{"formula": "lutetium silver gold oxide Lu₂AgAuO₄", "sg": "P2/m", "case": "spin-restricted", "xc": "r²SCAN+rVV10", "computed band gap [eV]": 2.6}
{"formula": "barium uranium oxide Ba₂UO₅", "sg": "C2/c", "case": "spin-restricted", "xc": "DFT (PBE)", "computed band gap [eV]": 2.2}
{"formula": "ordered In₀.₅Al₀.₅Te", "sg": "I4/mcm", "xc": "hybrid DFT (HSE06)", "computed band gap [eV]": 0.2}
{"formula": "rubidium lithium mercury chloride RbLiHgCl₄", "sg": "I4̄", "xc": "HSEsol", "computed band gap [eV]": 4.1}
{"formula": "La2NiGaO6", "sg": "P21/c", "xc": "r²SCAN+U", "computed band gap [eV]": 0.3}
{"formula": "potassium palladium telluride KPdTe", "sg": "Pmma", "xc": "r²SCAN+rVV10", "computed band gap [eV]": 0.0}
{"formula": "vacancy-ordered double perovskite Rb2TiCl6", "sg": "Fm-3m", "xc": "HSEsol", "computed band gap [eV]": 3.5}
{"formula": "SbF3", "sg": "R-3", "xc": "hybrid DFT (HSE06)", "computed band gap [eV]": 6.1, "lab value": "SbF3 (Ama2): optical gap 4.3 eV (UV-vis-NIR absorption edge)"}
{"formula": "EuTiO3", "sg": "I4/mcm", "xc": "hybrid DFT (HSE06)", "computed band gap [eV]": 0.6}
{"formula": "K2Ca(CO3)2", "sg": "R-3m", "xc": "hybrid DFT (HSE06)", "computed band gap [eV]": 6.3}
{"formula": "Ca₆AgAl intermetallic", "sg": "Pmn2₁", "xc": "DFT (PBE)", "computed band gap [eV]": 0.0}
{"formula": "potassium chromium vanadium oxide KCrVO₆", "sg": "P1̄", "xc": "hybrid DFT (HSE06)", "computed band gap [eV]": 3.2}